First-principles data

Compound & Space group & Case & measured & Functional & Remark & Result \\
\hline
In4SnSb2Se & Fmm2 & - & - & r²SCAN & - & calculated bandgap energy 0.0 eV \\
ordered YCo$_{4}$Si$_{0.5}$Ge$_{0.5}$ & Immm & - & - & PBEsol & - & volume per atom 13 A^3/atom \\
CrFe2Rh & I4/mmm & - & - & r²SCAN & doubtful & polycrystalline longitudinal sound velocity 5.554 km/s; speed of sound (shear waves, polycrystal) 2.965 km/s; Debye temperature from elastic constants 419.7 K \\
In6N2P3Sb & Pm & -0.5% biaxial strain in the (010) plane & - & r²SCAN & - & volume per atom 23 A^3/atom \\
NiPdFe & P$\bar{6}$m2 & - & - & EAM (force field) & - & volume per atom 13 A^3/atom \\
Sn$_{2}$TiO$_{6}$ & P312 & - & - & r²SCAN & - & D$_{calc}$ 6.175 g cm⁻³; nearest-neighbor distance averaged over all atoms 1.993 Å \\
Ga$_{4}$HgAs$_{4}$S & R3m & -2.4% (10$\bar{1}$0) biaxial strain & - & HSE06 & - & c-axis length 48.65 Å; D$_{calc}$ 5.949 g cm⁻³; nearest-neighbor distance averaged over all atoms 2.403 Å; distance from mercury to the closest atom in its first coordination shell 2.520 Å; longest center-to-vertex distance in the Hg coordination polyhedron 2.577 Å; out-of-plane strain normal to (10$\bar{1}$0) 1.644 % \\
MgAl10O16 & R3m & -1.6% uniaxial strain along [1-100] & - & HSE06 & - & cell length a 5.595 Å; c-axis length 27.18 Å; D$_{calc}$ 3.679 g cm⁻³; nearest-neighbor distance averaged over all atoms 1.809 Å; distance from aluminum to the closest atom in its first coordination shell 1.740 Å; longest center-to-vertex distance in the Al coordination polyhedron 2.018 Å \\
Zn$_{4}$BeS$_{3}$Se$_{2}$ & R3m & - & - & MACE-MPA-0 (machine-learned potential) & - & stiffness matrix element C44 26.56 GPa; Poisson's ratio (Hill) 0.302; polycrystalline longitudinal sound velocity 5.006 km/s; speed of sound (shear waves, polycrystal) 2.667 km/s; Debye temperature from elastic constants 324.5 K \\
Na2BrI & Imma & - & - & PBEsol & - & volume per atom 29 A^3/atom \\
CoMgIn3 & Pm-3m & - & - & AM05 & - & density of states within about 0.2 eV of the Fermi energy 0.546 states/eV per atom \\
HgNiF$_{6}$ & R$\bar{3}$ & - & - & WC & without LO-TO splitting & highest optical phonon frequency at Γ 628 cm^-1 \\
ordered MoS$_{0.5}$Se$_{1.5}$ & Pmn2$_{1}$ & - & - & r2SCAN+rVV10 & - & formation enthalpy -0.7 eV per atom \\
Bi$_{3}$S$_{3}$O$_{2}$ & I4/mmm & under 3 GPa & Bi3S3O2 (I4/mmm) at ambient pressure: volume 20.31 Å³/atom (diffraction) & rev-vdW-DF2 & - & volume per atom 20 A^3/atom \\
WZrAg$_{2}$O$_{6}$ & R3 & - & - & PBEsol & - & formation enthalpy -1.9 eV per atom \\
Ba$_{3}$GeO & Pm$\bar{3}$m & - & - & SevenNet-0 (machine-learned potential) & - & lowest zone-center optical phonon frequency (negative if imaginary) 28.14 cm^-1 \\
stannite ZnCu$_{2}$GeTe$_{4}$ & - & sheared by +2.25% between the [001] and [100] axes & - & HSE06 & - & calculated direct gap E$_{g}$,dir 0.451 eV \\
AuSbS$_{2}$ & Pnma & - & - & r2SCAN+D3(BJ) & - & volume per atom 23 A^3/atom \\
VRbBr$_{3}$ & P6$_{3}$/mmc & +1.5% axial strain in the [1$\bar{1}$00] direction & unstrained VRbBr3 (P63/mmc): volume 29.85 Å³/atom (diffraction) & PBEsol & - & volume per atom 30 A^3/atom \\
Nb$_{2}$TiGe$_{2}$ & P4/mbm & - & - & PBEsol & - & volume per atom 16 A^3/atom \\
Nb$_{5}$TaC$_{3}$Se$_{6}$ & Cm & - & - & BEEF-vdW & - & formation enthalpy -0.8 eV per atom \\
Fe3Ge & Pm-3m & - & saturation moment per atom 1.65 μB (cubic) & HSE06 & - & net magnetization 2.0 μB per atom \\
B$_{4}$N$_{2}$PAs & P3m1 & - & - & HSE06 & doubtful: it includes the strain energy of another functional's geometry & formation enthalpy -0.1 eV per atom \\
InGaMgO4 & R3m & - & - & r²SCAN & - & bulk modulus 169 GPa \\
triclinic C10H10AuN2Se8 & P-1 & - & - & B3PW91 & - & calculated bandgap energy 0.6 eV \\
ordered Mg$_{0.25}$Cd$_{0.25}$Hg$_{0.5}$Te & I$\bar{4}$2m & - & - & HSE06 & - & calculated direct gap E$_{g}$,dir 1.053 eV; hole eff. mass (directional harmonic avg.) 0.197 m_e \\
NiCo$_{3}$Zr$_{2}$Si$_{4}$ & P$\bar{4}$m2 & - & - & LDA & - & density of states within about 0.2 eV of the Fermi energy 0.702 states/eV per atom; VRH shear modulus G 111.6 GPa; Young's modulus (Voigt–Reuss–Hill average) 283.7 GPa; stiffness matrix element C11 327.4 GPa; stiffness matrix element C12 129.2 GPa; stiffness matrix element C13 150.4 GPa \\
WPS5 & C2/c & - & - & AM05 & - & density of states within about 0.4 eV of the Fermi energy 0.351 states/eV per atom \\
Ga$_{2}$Fe$_{2}$S$_{5}$ & P6$_{3}$/mmc & - & - & r2SCAN+rVV10 & - & formation enthalpy -0.6 eV per atom \\
CoGe$_{2}$ & P4$_{2}$/mnm & +2% (001) biaxial strain & - & HSE06 & - & volume per atom 17 A^3/atom \\
V3Ta2Al & P4/mmm & on the lattice of V3W2Al & - & optB88-vdW & - & density of states within about 0.2 eV of the Fermi energy 0.928 states/eV per atom \\
In2SeS & P21/m & - & - & LDA & - & volume per atom 27 A^3/atom \\